{"compound": "Fe3Si2O9H4", "space_group": "P31m", "method": "r²SCAN+U", "remark": "the magnetic order is undecided", "net magnetic moment μ [μB/atom]": 0.7}
{"compound": "CsPdF6", "space_group": "R-3", "method": "r²SCAN+rVV10", "shear modulus G [GPa]": 6, "Young's modulus of elasticity [GPa]": 17}
{"compound": "Sb2Te3 (antimony telluride)", "space_group": "I-43d", "method": "hybrid DFT (HSE06)", "calculated band gap [eV]": 1.5, "experiment": "Sb2Te3 (R-3m): band gap 0.28 eV"}
{"compound": "KAgO2H2", "space_group": "C2/m", "method": "hybrid DFT (HSE06)", "calculated minimum direct energy gap [eV]": 4.42, "D_calc [g cm⁻³]": 3.29}
{"compound": "TcSc2O5", "space_group": "P1", "method": "DFT (r2SCAN)", "maximum atomic magnetic moment μ_max [μB]": 1.66, "magnetization [T]": 0.00, "lowest energy among non-FM spin configurations, referenced to FM [meV per magnetic atom]": -39}
{"compound": "V2CrO4", "space_group": "I4_1/amd", "method": "r²SCAN+U", "net magnetic moment μ [μB/atom]": 1.1}
{"compound": "NaSbO3 (sodium antimonate)", "space_group": "Imma", "method": "DFT (r2SCAN)", "formation energy per atom [eV atom⁻¹]": -1.7}
{"compound": "BeCr2O4", "space_group": "Pnma", "method": "DFT (r2SCAN)", "calculated minimum direct energy gap [eV]": 2.59}